We ran r2SCAN on chalcopyrite copper gallium disulfide (ε_[100] = -0.75%, uniaxial) and found that its cell volume per atom is 18.6 A^3/atom. As measured, unstrained CuGaS2 (I-42d) has a volume of 18.75 Å³/atom (diffraction).
When Si (space group Pm-3m) (+0.75% biaxial strain in the (001) plane) is calculated with PBEsol, the maximum first-shell Si–neighbour separation r_max is 2.536 Å.
We ran r2SCAN+rVV10 on YNiAl4Sn2 (space group R-3m) (fixed YNiAl4Ge2 cell) and found that its DOS near EF (about ±0.2 eV) is 0.189 states/eV per atom.
We ran r2SCAN on indium disilicate (space group P21/m) and found that its formation energy from the elements is -2.46 eV atom⁻¹.
We ran LDA on MoSn3S4Se4 (space group P3m1) and found that its calculated band gap Eg is 0.00 eV.
When Cs3ReO4 (space group Imm2) is calculated with AM05, the hole effective mass (harmonic mean over directions) is 2.925 m_e.
We ran r2SCAN on CaMg3La2Ni4 (space group C222) and found that its DOS near EF (about ±0.2 eV) is 0.653 states/eV per atom.
When BaAgAl6 (space group P4/mmm) is calculated with HSE06, the calculated band gap Eg is 0.00 eV.
We ran r2SCAN on Sr2CdGeN (space group P21/m) and found that its min. Cd–1NN distance is 2.175 Å and its maximum first-shell Cd–neighbour separation r_max is 2.175 Å.
We ran optB88-vdW on CsLuZnF6 (space group P312) (remark: without LO-TO splitting) and found that its highest optical phonon frequency at Γ is 471 cm-1.
When AgAuGa2Se4 (space group Ama2) is calculated with optPBE-vdW, the DOS near EF (about ±0.4 eV) is 0.201 states/eV per atom.
When Pt2Ge3 (space group P63/mmc) is calculated with PET-OMat-S (machine-learned potential), the cell volume per atom is 18.4 A^3/atom.
When CrMoN2 (space group P4/mmm) (pressure: 9 GPa) is calculated with HSE03 (remark: doubtful: the run may have ended in a false, metastable or unconverged electronic or spin state), the maximum local spin moment is 2.730 μB.
We ran PBEsol+D3(BJ) on In2GaAs3 (space group C2/m) (fixed In2GaSb3 cell) and found that its DOS near EF (about ±0.4 eV) is 0.423 states/eV per atom.
When Mo5Ni4 (space group I4/mmm) (ε_[110] = -1%, uniaxial) is calculated with r2SCAN, the cell volume per atom is 13.3 A^3/atom.
We ran EAM (force field) on TiMo8 (space group I4/mmm) and found that its Hill shear modulus is 113.2 GPa, its E_VRH is 293.4 GPa, its c11 is 392.4 GPa, its c12 is 161.9 GPa, its c13 is 158.8 GPa and its c33 is 408.9 GPa.
We ran CHGNet 0.3.0 (machine-learned potential) on Sc2Ti6N (space group Fm-3m) (+3% uniaxial strain along [001]) and found that its cell volume per atom is 17.1 A^3/atom.
When Ag2CdSiS3Te (space group Pc) is calculated with HSE06, the calculated band gap Eg is 2.03 eV.
We ran HISS on SmNiSi (space group I41md) and found that its cell volume per atom is 18.7 A^3/atom.
When NaHgPbSb (space group F-43m) is calculated with vdW-DF3-opt2, the polycrystalline longitudinal elastic wave velocity vl is 2.443 km s⁻¹, the polycrystalline transverse sound velocity is 1.100 km s⁻¹ and the ΘD (elastic) is 121.5 K.
We ran r2SCAN on AlPO4 (space group P21) and found that its crystallographic density Dx is 2.199 g/cm^3, its average nearest-neighbor distance is 1.554 Å, its lattice parameter a is 4.988 Å, its length of lattice vector b is 8.281 Å, its unit-cell edge length c is 5.105 Å and its β (conventional cell) is 119.1 deg. Measurements on AlPO4 (berlinite, P3121) find a density of 2.56 g/cm³.
When Hg3ZnS2Te2 (space group P3m1) (+1.2% biaxial strain in the (0001) plane) is calculated with Stillinger-Weber (force field), the strain energy per atom is 2.006 meV atom⁻¹ and the average in-plane stress (σxx + σyy)/2 (tensile > 0) is 0.960 GPa.
When Mg2PbZn2Te5 (space group I-4m2) is calculated with HSE06, the calculated lowest direct band-gap energy E_dir is 2.173 eV.
When strontium astatide (space group P-3m1) (fixed CaAt2 cell) is calculated with r2SCAN+D3(BJ), the bulk modulus K is 21 GPa.